Ge<sub>4</sub>S<sub>2</sub>SeTe (C2/m)
functional: LC-ωPBE
volume: 22.8 Å³ per atom

RuIrGeSi (Cmmm)
functional: optPBE-vdW
volume: 14.1 Å³ per atom

MgHgTe<sub>2</sub> (I-42d)
functional: r2SCAN+SOC
volume: 34.4 Å³ per atom

Mg<sub>3</sub>ZnSe<sub>4</sub> (R-3m), under an applied pressure of 10 GPa
functional: PET-OMat-S (machine-learned potential)
volume: 18.2 Å³ per atom

Mg<sub>5</sub>Hg<sub>3</sub>S<sub>8</sub> (P3m1)
functional: r²SCAN
volume: 23.9 Å³ per atom

Cd3Zn3S2Te4 (Cm), +1% biaxial strain in the (001) plane
functional: Stillinger-Weber (force field)
volume: 28.2 Å³ per atom

Mg<sub>3</sub>Cu<sub>2</sub>In (P4/mmm), +1.5% (001) biaxial strain
functional: PET-MAD-S 1.6 (machine-learned potential)
volume: 17.7 Å³ per atom

K2NiF4-type Ba<sub>2</sub>SnO<sub>4</sub>, uniaxial strain ε = -0.5% along [001]
functional: rigid-ion Morse (force field)
volume: 16.3 Å³ per atom
lab value: unstrained Ba2SnO4 (I4/mmm): volume 16.17 Å³/atom (diffraction)

MgVGe (P4/nmm), under an applied pressure of 2 GPa
functional: vdW-DF3-opt1
volume: 16.0 Å³ per atom

ZrNbSn (I4/mmm), +2% (110) biaxial strain
functional: r²SCAN
volume: 21.9 Å³ per atom

NaTlSe<sub>2</sub> (P-6m2)
functional: PET-OMAD-S (machine-learned potential)
volume: 28.3 Å³ per atom

Ta<sub>2</sub>NbGe<sub>2</sub> (P4/mbm)
functional: r²SCAN
volume: 16.6 Å³ per atom

ScNb2Al (P4/mmm)
functional: BEEF-vdW
volume: 18.5 Å³ per atom

D022 HfAl<sub>3</sub>
functional: optB88-vdW
volume: 17.4 Å³ per atom

CdGa<sub>2</sub>Se<sub>2</sub>Te<sub>2</sub> (C2)
functional: HSE06
volume: 29.6 Å³ per atom

Sc<sub>4</sub>Sb<sub>3</sub>Se (Cmmm)
functional: MACE-MPA-0 (machine-learned potential)
volume: 24.4 Å³ per atom